CuAlSiTe4 (I-4), (001) plane strained biaxially by -2% / hybrid DFT (HSE06) / computed E_gap: 1.71 eV
ordered GaP0.25As0.25Sb0.5 (I-42m) / r²SCANh / computed E_gap: 1.07 eV
C4H6N4O3S2 (P-1) / r²SCAN+D3(BJ)-ATM / computed E_gap: 3.58 eV
Rb3VCO8 (Cm) / hybrid DFT (HSE06) / computed E_gap: 4.18 eV
CsTlCu2Br4 (I222) / hybrid DFT (HSE06) (remark: doubtful: it relaxed to a cell whose proportions differ from the given one's by over 8%) / computed E_gap: 4.18 eV
NbRu5CuAl5 (I-4m2) / r²SCAN+rVV10 / computed E_gap: 0.00 eV
ordered WSe1.5Te0.5 (P3m1) / LAK / computed E_gap: 0.98 eV
GeBi2Te4 (R-3m) / LDA (VWN) / computed E_gap: 0.61 eV [experiment: band gap = 0.2 eV (0 K)]
stannite Cu2ZnGeSe4, +2.25% biaxial strain parallel to (110), zero out-of-plane strain / DFT (r2SCAN) / computed E_gap: 0.00 eV [experiment: unstrained Cu2ZnGeSe4 (I-4): band gap = 1.38 eV (powder, diffuse reflectance)]
Mo4TiSTe9 (Cm) / hybrid DFT (HSE06) / computed E_gap: 0.00 eV
MgCd5S3Te3 (P3m1) / MS2 / computed E_gap: 0.44 eV
ordered As2Te1.5S1.5 (Cm), +2.4% biaxial strain parallel to (001), zero out-of-plane strain / DFT-LDA / computed E_gap: 0.54 eV